DFT results

r2SCAN predicts that Ca2AsI in P3m1 has a theoretical largest gap near E_F of 2.279 eV and a theoretical highest occupied to lowest unoccupied eigenvalue gap of 2.279 eV.

r2SCAN+SOC predicts that the (10-10) KSrSb surface in P63/mmc (slab thickness = 10.0 Å) has a CBM depth below vacuum of 3.56 eV.

r2SCAN+rVV10 predicts that ScZr2Fe in P4mm has a N(E) within ~0.4 eV of E_F of 0.831 states/eV per atom.

PET-OMat-S (machine-learned potential) predicts that neutral hydrogen in an interstitial position in Ba2CuGa3Ge4 in P-4m2 (30-atom supercell, elemental reference states) has a defect formation enthalpy ΔH_f of 0.19 eV.

HSEsol gives MnFe2ZnN in P4/mmm a theoretical band gap of 0.00 eV.

PBEsol gives the (0001) Ca3WN3 surface in P63/m (slab thickness = 7.5 Å) a N(E) within ~0.2 eV of E_F of 0.443 states/eV per atom.

SevenNet-l3i5 (machine-learned potential) gives the (11-20) MgZr3Rh4 surface in R-3m (slab thickness = 4.6 Å) a surface energy per unit area of 1.12 J/m2.

r2SCAN gives the (010) Sc2CoSi2 surface in C2/m (slab thickness = 3.9 Å) an avg. NN distance r_NN of 2.395 angstrom, a distance between the top and bottom atomic planes of the slab of 2.548 angstrom and a shortest interatomic contact of 2.234 angstrom.

r2SCAN predicts that the (110) Mg2SSe surface in I-42d (slab thickness = 6.1 Å) has a surface energy per unit area of 0.63 J/m2.

PET-OMat-S+D3(BJ) (machine-learned potential) gives the (100) CuInTe2 surface in Pmn21 (slab thickness = 11.0 Å) a surface energy per unit area of 0.48 J/m2.

HSE06+D3(BJ) predicts that platinum replacing antimony (3-fold site) in Sb2AsS2 in C2/m (1 out of 12) (remark: doubtful: it includes the strain energy of another functional's geometry) has a substitution energy E_sub of 0.98 eV.

r2SCAN predicts that the (010) CsVSSe2 surface in P-1 (slab thickness = 19.7 Å) has an ionization potential (IP) of 3.36 eV.

HSE06 predicts that a neutral aluminum-on-yttrium antisite (4-fold site) in Y3Al2 in P4/mbm (30 atoms per supercell) has a N(E) within ~0.4 eV of E_F of 0.692 states/eV per atom.

r2SCAN+D3(BJ) predicts that the (10-11) ZrBr2 surface in R-3 (slab thickness = 14.5 Å) (remark: doubtful: the cells may differ in a second way, such as a distortion that only some of them made, so their differences needn't come from the stated change) has a theoretical band gap of 0.40 eV.

r2SCAN+SOC gives the (110) surface of MgTiIrAl in F-43m (17.5 Å film) a WF of 4.15 eV.

PBEsol gives Sr2MgBi2 in Cmc21 a directional harmonic mean hole mass ⟨1/m_h*⟩⁻¹ of 0.139 m₀, an isotropic shear modulus μ (Hill approximation) of 16.93 GPa, an E_Hill of 42.43 GPa, an isotropic Poisson ratio (VRH) of 0.253, a longitudinal sound velocity v_l (polycrystalline) of 2.942 km/s and a v_t (polycrystal) of 1.692 km/s.

r2SCAN predicts that fluorine replacing oxygen in LaTiO3 in R-3c (1 out of 18) has a lattice parameter a of 5.606 angstrom, a unit-cell edge length c of 13.68 angstrom, an average bond length at the dopant site (2 nearest neighbors) of 2.163 angstrom and a change in average atomic volume of 1.235 %.

HSE06 gives the (10-10) YAu4Zn3 surface in R-3m (slab thickness = 5.1 Å) a theoretical band gap of 0.00 eV.

PBEsol gives Cu2HgSnSe4 in Amm2 a N(E) within ~0.4 eV of E_F of 0.329 states/eV per atom.

r2SCAN gives the (110) Ti3TaNb surface in C2/m (slab thickness = 6.4 Å) a N(E) within ~0.2 eV of E_F of 1.490 states/eV per atom.

HSE06 gives the (11-20) TiCuAl2 surface in R-3m (slab thickness = 4.2 Å) a WF of 3.99 eV.

In experiments on Sb2SSe2 (alloy, Pnma), the band gap is 1.25 eV (nanostructure, optical absorption). HSE06+D3 predicts that a nanosheet of Sb2SSe2 in R3m (2-layer) has a theoretical E_g^dir of 0.763 eV.

r2SCAN predicts that neutral oxygen in an interstitial position in V5B2Ge in I4/mcm (32 atoms per supercell) has a max. displacement of host atoms of 0.057 angstrom.

PBEsol gives a neutral tin-on-calcium antisite (site 1 of 3) in Ca5Au2Sn in Fmmm (32 atoms per supercell) a N(E) within ~0.4 eV of E_F of 0.644 states/eV per atom.

HSEsol gives the (110) B2 YAl surface (slab thickness = 7.6 Å) (remark: doubtful: it includes the strain energy of another functional's geometry) a surface energy per unit area of 1.33 J/m2.

AM05 predicts that sulfur replacing arsenic (site 2 of 5) in Ga3Al3PAs5 in P1 (1 out of 10) (remark: doubtful: it includes the strain energy of another functional's geometry) has a substitution energy E_sub of 0.19 eV.

r2SCAN gives Ti4InSiC2 in P-6m2 a N(E) within ~0.2 eV of E_F of 0.375 states/eV per atom.

HSE06 gives chromium replacing manganese in LiMnO4 in Cmcm (with 16.7% chromium) a lattice parameter a of 5.482 angstrom, a b of 8.446 angstrom, a unit-cell edge length c of 6.581 angstrom, an average bond length at the dopant site (4 nearest neighbors) of 1.632 angstrom and a change in average atomic volume of 1.325 %.

HSE06 gives a nanosheet of PbCdSn2S4 in Pm (2-layer) a theoretical E_g^dir of 0.289 eV.

PBEsol predicts that Ti2NbSi6 in C222 has an average volume per atom of 14.0 Å3/atom.

PBEsol gives neutral argon in an interstitial position in Sr2MgIn7 in P-4m2 (30-atom supercell, elemental reference states) a defect formation enthalpy ΔH_f of 2.85 eV.

PBEsol gives AgGaSn2 in P4/mmm a formation energy from the elements of 0.02 eV/atom.